Computed values

We ran r2SCAN meta-GGA on hexagonal AlCW<sub>2</sub> (space group P6<sub>3</sub>/mmc, no. 194) (-2.25% biaxial strain in the (10-10) plane) and found that its lattice parameter c is 13.36 Å, its crystallographic density D<sub>x</sub> is 13.15 g/cm^3, its ⟨d<sub>NN</sub>⟩ is 2.261 Å, its shortest Al–neighbor distance in the first coordination shell is 2.723 Å, its longest center-to-vertex distance in the Al coordination polyhedron is 3.012 Å and its strain component in the direction normal to (10-10) is 2.079 %. When monoclinic F<sub>8</sub>MgNbO<sub>2</sub>V (space group Cm, no. 8) (+2.4% uniaxial strain along [100]) is calculated with r2SCAN+D3(BJ) (remark: doubtful: two programs disagree under rVV10), the lattice parameter c is 7.567 Å. We ran DFT (PBEsol) on triclinic AgF<sub>6</sub>Sn (space group P-1, no. 2) and found that its lattice parameter c is 5.681 Å, its crystallographic density D<sub>x</sub> is 4.585 g/cm^3 and its ⟨d<sub>NN</sub>⟩ is 1.997 Å. As measured, AgF6Sn (P-1) has a = 5.204, b = 5.253, c = 5.632 Å (powder, on the paper's own axes). We ran r2SCAN meta-GGA on cooperite (platinous sulfide) (+1% uniaxial strain along [100]) and found that its lattice parameter c is 6.089 Å, its crystallographic density D<sub>x</sub> is 10.04 g/cm^3, its ⟨d<sub>NN</sub>⟩ is 2.323 Å, its shortest Pt–neighbor distance in the first coordination shell is 2.321 Å, its longest center-to-vertex distance in the Pt coordination polyhedron is 2.327 Å and its ⟨ε<sub>⊥</sub>⟩ is -0.207 %. When unstrained PtS (cooperite, P42/mmc) is measured, the density is 10.254 g/cm³ (298 K, X-ray diffraction). When unstrained PtS (tetragonal, B17, P42/mmc) is measured, a = 3.469, c = 6.109 Å. When tetragonal BeHg<sub>2</sub>Se<sub>5</sub>Zn<sub>2</sub> (space group I-4m2, no. 119) (+1.2% uniaxial strain along [100]) is calculated with HSE06 hybrid DFT, the lattice parameter c is 29.33 Å, the crystallographic density D<sub>x</sub> is 6.416 g/cm^3, the ⟨d<sub>NN</sub>⟩ is 2.459 Å, the shortest Zn–neighbor distance in the first coordination shell is 2.463 Å, the longest center-to-vertex distance in the Zn coordination polyhedron is 2.479 Å and the ⟨ε<sub>⊥</sub>⟩ is -0.353 %. We ran r2SCAN+D3(BJ) on trigonal Mo<sub>2</sub>Se<sub>8</sub>Zr (space group P-3m1, no. 164) (remark: doubtful) and found that its lattice parameter c is 6.318 Å. When Hg2Mg2Se3Te (space group P-4m2) (-0.8% biaxial strain in the (100) plane) is calculated with HSE06 hybrid DFT, the lattice parameter c is 12.04 Å, the crystallographic density D<sub>x</sub> is 5.832 g/cm^3, the ⟨d<sub>NN</sub>⟩ is 2.636 Å, the shortest Hg–neighbor distance in the first coordination shell is 2.681 Å, the longest center-to-vertex distance in the Hg coordination polyhedron is 2.795 Å and the strain component in the direction normal to (100) is 0.741 %. We ran r2SCAN meta-GGA on trigonal As<sub>2</sub>In<sub>3</sub>N (space group P3m1, no. 156) (-2% biaxial strain in the (10-10) plane) and found that its lattice parameter c is 9.870 Å, its crystallographic density D<sub>x</sub> is 6.007 g/cm^3, its ⟨d<sub>NN</sub>⟩ is 2.385 Å, its shortest In–neighbor distance in the first coordination shell is 2.149 Å, its longest center-to-vertex distance in the In coordination polyhedron is 2.605 Å and its strain component in the direction normal to (10-10) is 2.178 %. We ran r2SCAN meta-GGA on 4H-carborundum (-0.5% biaxial strain in the (10-10) plane) and found that its lattice parameter c is 10.02 Å, its crystallographic density D<sub>x</sub> is 3.252 g/cm^3, its ⟨d<sub>NN</sub>⟩ is 1.878 Å, its shortest C–neighbor distance in the first coordination shell is 1.877 Å, its longest center-to-vertex distance in the C coordination polyhedron is 1.886 Å and its strain component in the direction normal to (10-10) is 0.150 %. When unstrained SiC (4H, P63mc) is measured, a = 3.081, c = 10.085 Å and the density is 3.2 g/cm³. We ran r2SCAN meta-GGA on tetragonal MgOScY<sub>2</sub> (space group P4/mmm, no. 123) (remark: doubtful) and found that its lattice parameter c is 4.424 Å. We ran r2SCAN meta-GGA on tetragonal KPb<sub>2</sub>RbSb<sub>2</sub> (space group P4mm, no. 99) (remark: doubtful) and found that its lattice parameter c is 8.295 Å. When Cr3N2 (space group R-3m) (-0.8% uniaxial strain along [1-100]) is calculated with r2SCAN meta-GGA, the lattice parameter c is 21.52 Å, the crystallographic density D<sub>x</sub> is 7.037 g/cm^3, the ⟨d<sub>NN</sub>⟩ is 1.963 Å, the shortest N–neighbor distance in the first coordination shell is 1.950 Å, the longest center-to-vertex distance in the N coordination polyhedron is 2.022 Å and the ⟨ε<sub>⊥</sub>⟩ is 0.178 %. We ran r2SCAN meta-GGA on Fe4CoGa (space group P4/mmm) and found that its lattice parameter c is 8.170 Å, its crystallographic density D<sub>x</sub> is 8.188 g/cm^3, its ⟨d<sub>NN</sub>⟩ is 2.490 Å and its Ga–neighbour distance averaged over the 14 closest atoms is 2.669 Å. When O1-NiO2 (space group P-3m1) (+1.6% uniaxial strain along [1-100]) is calculated with HSE06+D3 (remark: doubtful: two programs disagree under rVV10), the lattice parameter c is 4.563 Å. We ran r2SCAN meta-GGA on tetragonal Ni<sub>2</sub>P<sub>2</sub>Zr (space group I4/mmm, no. 139) (+1% biaxial strain in the (100) plane) and found that its lattice parameter c is 9.553 Å, its crystallographic density D<sub>x</sub> is 6.883 g/cm^3, its ⟨d<sub>NN</sub>⟩ is 2.349 Å, its shortest Ni–neighbor distance in the first coordination shell is 2.224 Å, its longest center-to-vertex distance in the Ni coordination polyhedron is 2.243 Å and its strain component in the direction normal to (100) is -0.753 %. When HfMo2SiC4 (space group P3m1) is calculated with r2SCAN meta-GGA (remark: doubtful: two programs disagree under PBEsol), the lattice parameter c is 10.47 Å.